| Compound | Symmetry | Case | observed | Functional | Remark | Computed smallest direct gap [eV] |
|---|---|---|---|---|---|---|
| GaAl2P2As | P3m1 | - | - | GW (G₀W₀@PBE) | - | 2.769 |
| trigonal ordered CdS0.5Te0.5 | P3m1, No. 156 | under biaxial strain of -0.75% in the (0001) plane | - | HSE06 | - | 0.648 |
| monoclinic ordered SnS0.5Se1.5 | P2/m, No. 10 | - | - | r2SCAN+rVV10 | doubtful | 1.004 |
| tetragonal ordered Sn0.5Ge0.5O | P4mm, No. 99 | - | - | HSE06@PBE | - | 2.488 |
| HfO2 | P42/nmc | -0.5% uniaxial strain along [001] | unstrained HfO2 (monoclinic, P21/c): smallest direct gap = 5.61 eV (powder, 300 K, diffuse reflectance) | PBEsol | - | 4.684 |
| tetragonal Ba3PbHf2O9 | P4/mmm, No. 123 | - | - | PBEsol | - | 1.318 |
| tetragonal Ba2ZrSnO6 | P4/mmm, No. 123 | under biaxial strain of +2.4% in the (001) plane | unstrained BaZr0.5Sn0.5O3 (alloy, Pm-3m): band gap = 4.2 eV (UV-vis diffuse reflectance at room temperature) | HSE06@PBE | - | 3.734 |
| orthorhombic BaTiO3 | Amm2, No. 38 | constrained to the PbTiO3 lattice | unstrained BaTiO3 (tetragonal, P4mm): smallest direct gap = 3.13 eV (single crystal, 298 K, from k^2 extrapolation, optical absorption edge) | PBE | - | 2.796 |
| ZnSiN2 | R3m | -1.5% uniaxial strain along [11-20] | - | HSE06@PBE | - | 2.183 |
| monoclinic In2ScAlN4 | Cm, No. 8 | - | - | PBEsol0 | - | 3.141 |
| monoclinic ZrMoO5 | Pm, No. 6 | under biaxial strain of -2% in the (010) plane | - | PBE | - | 0.733 |
| 4H-SiC | - | under biaxial strain of +2% in the (11-20) plane | unstrained SiC (cubic, F-43m): smallest direct gap = 6.0 eV (300 K) | GFN1-xTB (tight binding) | - | 3.001 |
| orthorhombic ordered Sc0.5Al0.5N | Pna21, No. 33 | pressurized to 9 GPa | - | PBE | - | 1.755 |
| tetragonal SrPbSnTiO6 | I-4, No. 82 | under biaxial strain of -0.75% in the (100) plane | - | HSE06 | - | 4.525 |
| rhombohedral ordered Hf0.4Zr0.6O2 | R-3m, No. 166 | pressurized to 2.5 GPa | - | r2SCAN | - | 4.200 |
| Ruddlesden-Popper Sr2SnO4 | I4/mmm, No. 139 | under biaxial strain of -1.5% in the (001) plane | unstrained Sr2SnO4 (Cmce): optical gap = 4.6 eV (roughly, at an unstated temperature, by optical absorption) | HSE06@PBE | - | 4.677 |
| ReO3-type WO3 | - | uniaxial strain ε = +1.5% along [111] | unstrained WO3 (P21/c): smallest direct gap = 3.5 eV (direct optical gap, photoelectrochemical) | GW (G₀W₀@PBE) | - | 1.961 |
| monoclinic GaAl3Sb2As2 | Pm, No. 6 | - | - | GW (G₀W₀@PBEsol) | - | 0.956 |
| trigonal WMoSTe3 | P3m1, No. 156 | - | - | HSEsol | doubtful: the step to a band edge, which was taken from another method's bands, may not hold here | 0.568 |
| orthorhombic Pb2ZrTiO6 | Amm2, No. 38 | - | - | LDA | - | 2.102 |
| In3GaN4 | P3m1 | - | - | HSE06 | - | 0.831 |
| rhombohedral Ga7P2As5 | R3m, No. 160 | - | - | PBEsol | - | 0.710 |
| wurtzite BeTe | P63mc, No. 186 | - | BeTe (F-43m): smallest direct gap = 4.1 eV (298 K) | HSE06@PBE | - | 3.559 |
| trigonal ordered GaP0.5As0.5 | P3m1, No. 156 | uniaxial strain ε = -0.8% along [0001] | GaP0.5As0.5 (alloy, F-43m): smallest direct gap = 2.04 eV (polycrystal, 1e+17 carriers per cm³, 300 K, electroreflectance) | LDA | - | 0.587 |